DFT results

Compound & Space group & System & Functional & Result & expt. \\
\hline
tetragonal NiRuAl$_2$ & #123 & spin-orbit: if heavy & r²SCAN & r2SCAN resistivity of a square wire of width 8 nm at room temperature, including any spin-orbit correction 22.2 uOhm cm & - \\
cubic ThRu$_3$C(111) surface & #221 & - & r2SCAN+rVV10 & specific surface energy 2.5 J m-2 & - \\
Ti2O3 & C2/c & - & r2SCAN+U & bulk modulus B 180 GPa & Ti2O3 (α-Al2O3 type, R-3c): bulk modulus 206.44 GPa (296 K, isothermal, Hill average of single-crystal constants, ultrasonic pulse) \\
TiMo2Ge & Fm-3m & (210) surface & GGA-PBEsol & vacuum work function 3.9 eV & - \\
orthorhombic Ba$_3$MgCd$_5$As$_6$ & #62 & - & HSE06+D3 & calculated band-gap energy 1.2 eV & - \\
trigonal HgAsO$_3$ & #162 & - & r2SCAN+rVV10 & bulk modulus B 106 GPa & - \\
hexagonal LiGa$_2$(10$\bar{1}$2) surface & #194 & - & r²SCAN & vacuum work function 4.0 eV & - \\
orthorhombic V$_2$SiO$_4$ & #62 & - & r2SCAN+U & G-modulus 69 GPa; Young's modulus E 178 GPa & - \\
rhombohedral Po$_2$Te$_3$ & #166 & - & r2SCAN+rVV10 & heat of formation 0.0 eV atom⁻¹ & - \\
MoCrAlB2 & Cmcm & - & r²SCAN & calculated band-gap energy 0.0 eV & - \\
rhombohedral Bi$_3$Ir$_8$Sb$_5$Se$_6$S$_2$ & #146 & - & r²SCAN & ρ 11.33 g/cm3; E$_{compound}$ − E$_{competing}$ phases 19 meV atom⁻¹; crystal binding energy relative to isolated atoms 4.50 eV atom⁻¹ & - \\
cubic perovskite LaGaO$_3$ & - & - & r²SCAN & ρ 7.30 g/cm3; crystal binding energy relative to isolated atoms 5.98 eV atom⁻¹ & LaGaO3 (perovskite, Pnma): density 7.208 g/cm³ (from unit-cell volume) \\
cubic Mg$_2$CoH$_4$ & #227 & - & r²SCAN & mean atomic volume 9 Å³ per atom & - \\
tetragonal ReGaGe & #107 & - & r²SCAN & ρ 12.62 g/cm3; E$_{compound}$ − E$_{competing}$ phases 35 meV atom⁻¹; crystal binding energy relative to isolated atoms 4.79 eV atom⁻¹ & - \\
Al2Si & Immm & - & r²SCAN & mean atomic volume 15 Å³ per atom & - \\
Ta2NbB2 & Cmmm & (041) surface & r²SCAN & vacuum work function 4.6 eV & - \\
orthorhombic CoTe$_2$(010) surface & - & - & r²SCAN & specific surface energy 0.5 J m-2 & - \\
rhombohedral Pb$_{10}$Hf$_3$Sn$_7$O$_{30}$ & #146 & - & r2SCAN+rVV10 & bulk modulus B 139 GPa & - \\
ZnSi7P2 & P-4m2 & - & HSE & calculated minimum vertical gap between the valence and conduction bands 0.87 eV; ρ 2.73 g/cm3; E$_{compound}$ − E$_{competing}$ phases 29 meV atom⁻¹ & - \\
tetragonal ordered AgSe$_{0.5}$S$_{0.5}$ & #115 & - & G0W0 from r2SCAN & electron inelastic mean free path λ at 5 eV in the G0W0 approximation 2.9 nm; τ$_h$ at 2 eV (G₀W₀) 1.4 fs; hole IMFP at 2 eV (G0W0) 0.7 nm & - \\
orthorhombic ordered Ge$_{0.125}$Si$_{0.875}$O$_2$ & #65 & temperature: 300 & HSE & lattice part of the thermal conductivity parallel to c at room temperature (Boltzmann transport theory, HSE06 hybrid DFT) 79.64 W/mK & - \\
pyrite-type MgTe2 & Pa-3 & temperature: 600, bands: hse06, carriers: electrons, doping: 19 & perturbation theory (r2SCAN) & AMSET input high-frequency relative permittivity 8.8 & - \\
alpha-PbO2-type GeO2 & Pbcn & - & HSE & optical dielectric constant 3.93; lowest zone-centre optical mode frequency 200 cm^-1; highest Γ-point phonon frequency including LO–TO splitting 834 cm^-1 & GeO2 (P42/mnm): electronic permittivity 4.1 (in the basal plane) \\
cubic Sc$_2$TcAl(111) surface & #225 & - & r2SCAN+rVV10 & vacuum work function 3.5 eV & - \\